Simulation summary

crystal & symmetry & case & functional & calculated lowest direct band-gap energy E_dir [eV] & lab value \\
\hline
orthorhombic ordered W0.5Mo0.5Se2 & Pmma & two-dimensional crystal, 1 layer & GLLB-SC & 2.120 & bulk W0.5Mo0.5Se2 (alloy, P63/mmc): smallest direct gap 1.56 eV (optical absorption at room temperature) \\
3C-SiC & F-43m & (110) face, 4.6 Å film, hydrogen-capped & WC & 2.791 & bulk SiC (3C, F-43m): smallest direct gap 6.0 eV (298 K) \\
orthorhombic ordered Mg0.8Zn0.2O & Immm & (010) face, 6.3 Å film & DFT-LDA & 2.608 & - \\
orthorhombic WSSe & Imm2 & - & GGA-PBE & 1.376 & WSSe (alloy, P63/mmc): optical gap 1.77 eV (1 layer, micro-photoluminescence peak) \\
molybdomenite (PbSeO3) & - & (001) face, 19.2 Å film & HSE06@PBE & 4.189 & bulk PbSeO3 (P21/m): band gap 3.17 eV \\
hexagonal InTe & P6_3/mmc & two-dimensional crystal, 3 layers & HSE & 1.434 & InTe (P63/mmc): band gap 1.8 eV (film, 2 layers, scanning tunnelling spectroscopy) \\
HgZn2Te3 & P3m1 & - & HSE06@PBE & 1.105 & - \\
Mg2CdHg2S2Te3 & Cm & (010) surface, 8.7 Å film & HSE & 2.492 & - \\